{"compound": "Cr1 F6 Tl1", "space_group": "R3̄, No. 148", "system": "at the lattice parameters of MoTlF₆", "method": "HSE", "calculated bandgap energy [eV]": 1.70}
{"compound": "Pd1 Ta1", "space_group": "Pm3̄m, No. 221", "method": "LDA+SOC", "mean atomic volume [Å^3/atom]": 15.9}
{"compound": "C2 Cr3 N4 W3", "space_group": "P3m1, No. 156", "method": "MACE-MPA-0 (machine-learned potential)", "ΔE_f [eV per atom]": -0.11}
{"compound": "CaRhAs", "space_group": "P213", "method": "SevenNet-0 (machine-learned potential)", "mean atomic volume [Å^3/atom]": 21.9}
{"compound": "Al1 Ga3 O6", "space_group": "R3, No. 146", "method": "DFT-LDA", "orientationally averaged effective hole mass (harmonic average) [m0]": 1.439}
{"compound": "low-temperature monoclinic BaBiO₃", "space_group": "P2₁/c, No. 14", "system": "+1% (001) biaxial strain", "method": "r²SCAN", "unit-cell parameter a [Å]": 6.264, "unit cell dimension b [Å]": 6.224, "unit-cell parameter c [Å]": 10.65, "mass density [g/cm^3]": 7.778, "mean nearest-neighbour distance [Å]": 2.269, "minimum first-shell coordination distance d_min of Bi [Å]": 2.126, "experiment": "unstrained BaBiO3 (orthorhombic): density = 7.88 g/cm³"}
{"compound": "Co7 Mn1", "space_group": "Fm3̄m, No. 225", "method": "DFT-LDA", "total magnetic moment per atom [Bohr magnetons per atom]": 1.29}
{"compound": "TiNb3Co2Si4", "space_group": "C2", "method": "PET-OMat-S (machine-learned potential)", "ΔE_f [eV per atom]": -0.72}
{"compound": "Li1 O5 P1 V1", "space_group": "C2/m, No. 12", "method": "GGA-PBEsol", "maximum spin magnetic moment on a single atom [μ_B]": 0.978, "relative total energy (Pnma phase taken as zero) [meV per atom]": 74.85}
{"compound": "Ca2 Ga3 La1 Pd1 Pt2", "space_group": "Amm2, No. 38", "system": "at 3 GPa", "method": "GGA-PBEsol", "electronic density of states near the Fermi level (within about 0.2 eV) [states/eV per atom]": 0.575}
{"compound": "C3H6N2S", "space_group": "P21/c", "system": "at 0.5 GPa", "method": "r2SCAN+D3(BJ)", "unit-cell parameter a [Å]": 5.784, "unit cell dimension b [Å]": 14.34, "mass density [g/cm^3]": 1.589, "mean nearest-neighbour distance [Å]": 1.163, "minimum first-shell coordination distance d_min of C [Å]": 1.088, "distance from carbon to the furthest atom in its first coordination sphere [Å]": 1.344, "experiment": "C3H6N2S (P21/c): a = 5.898 Å (single crystal, 120 K, single-crystal X-ray diffraction, on the paper's own axes)"}
{"compound": "B2 N3 P3 Sb4", "space_group": "P3m1, No. 156", "method": "r2SCAN+rVV10", "calculated bandgap energy [eV]": 0.00}
{"compound": "Al6 Ba4 O12 Te1", "space_group": "I4̄3m, No. 217", "method": "HSE", "calculated minimum direct energy gap [eV]": 3.741}
{"compound": "As3 Be4 Rb1", "space_group": "P4/mmm, No. 123", "system": "at the lattice parameters of CsBe₄As₃", "method": "PBE0-1/3", "calculated bandgap energy [eV]": 2.15}
{"compound": "cubic diamond (C)", "method": "mBEEF", "relative total energy (C2/m phase taken as zero) [meV per atom]": -218.4}
{"compound": "Fe1 Ga1", "space_group": "Pm3̄m, No. 221", "method": "PBEsol+SOC", "electronic density of states near the Fermi level (within about 0.4 eV) [states/eV per atom]": 1.122, "maximum spin magnetic moment on a single atom [μ_B]": 0.738, "largest orbital moment magnitude on any atom [μ_B]": 0.040}
{"compound": "HgBe4SSe4", "space_group": "R3m", "method": "PET-MAD-S 1.6 (machine-learned potential)", "remark": "without LO-TO splitting", "highest-frequency Γ mode without LO–TO splitting [cm-1]": 620}
{"compound": "C₅H₇N₃O₃", "space_group": "P2₁/c, No. 14", "method": "r2SCAN+D3(BJ)", "mean atomic volume [Å^3/atom]": 9.1, "experiment": "volume = 9.69 Å³/atom (200 K, diffraction)"}
{"compound": "Cu4 Se6 Sn1 Zr1", "space_group": "Cm, No. 8", "method": "MACE-MPA-0 (machine-learned potential)", "remark": "without LO-TO splitting", "highest-frequency Γ mode without LO–TO splitting [cm-1]": 252}
{"compound": "Cu3 Mo1 S4", "space_group": "P4̄2m, No. 111", "method": "PBEsol+DMFT", "calculated bandgap energy [eV]": 0.00}
{"compound": "La2 Ni1 O12 Sr2 W2", "space_group": "R3̄m, No. 166", "method": "GGA-PBEsol", "mean atomic volume [Å^3/atom]": 12.3}
{"compound": "Se2 W1", "space_group": "P6̄m2, No. 187", "system": "at 0.5 GPa", "method": "MS-PBEl", "electron effective mass m* [m0]": 0.53}
{"compound": "Ag1 Cd2 Ga1 S4", "space_group": "I4̄2m, No. 121", "method": "mBJ", "calculated bandgap energy [eV]": 2.28, "experiment": "Ag1 Cd2 Ga1 S4 (orthorhombic, Pmn21): optical gap = 2.15 eV (300 K)"}
{"compound": "Hf2 Se7 Te1 Zr2", "space_group": "Cm, No. 8", "system": "at 1.5 GPa", "method": "r2SCAN+D3(BJ)", "electronic density of states near the Fermi level (within about 0.4 eV) [states/eV per atom]": 0.126}
{"compound": "Ca1 Mo1 O8 Tl2 W1", "space_group": "R3m, No. 160", "method": "PET-OMAD-S (machine-learned potential)", "minimum optical phonon frequency ω_min at the Γ point (imaginary modes negative) [cm-1]": 26.05}
{"compound": "GdAgOSe", "space_group": "P4/nmm", "method": "HLE17", "remark": "doubtful", "electron effective mass m* [m0]": 7.51}
{"compound": "Cu3 Ge1 Pd4", "space_group": "I4/mmm, No. 139", "system": "+2.4% (001) biaxial strain", "method": "r²SCAN", "mean atomic volume [Å^3/atom]": 13.8}
{"compound": "Al6 Mg1 Sc1", "space_group": "P4/mmm, No. 123", "method": "GGA-PBEsol", "C33 [GPa]": 147.4, "C44 [GPa]": 55.18, "Hill-averaged Poisson ratio": 0.232, "polycrystalline P-wave velocity [km s⁻¹]": 7.346, "v_t (polycrystal) [km s⁻¹]": 4.339, "elastic Debye temperature θ_D [K]": 554.5}
{"compound": "PbTiAs2O8", "space_group": "C2/m", "system": "+4.5% biaxial strain in the (010) plane, other dimensions held", "method": "r²SCAN", "E_strain [meV per atom]": 19.13, "mean in-plane stress σ_∥ (positive = tensile) [GPa]": 4.838}
{"compound": "Co1 Pt1 W2", "space_group": "Pmmm, No. 47", "method": "r2SCAN-L", "mean atomic volume [Å^3/atom]": 14.5}
{"compound": "Pu1 Si3", "space_group": "P4/mmm, No. 123", "method": "GGA-PBEsol", "ΔE_f [eV per atom]": -0.60}
{"compound": "Ag1 Cu2 Sn4", "space_group": "C2/m, No. 12", "method": "BEEF-vdW", "electronic density of states near the Fermi level (within about 0.2 eV) [states/eV per atom]": 0.367}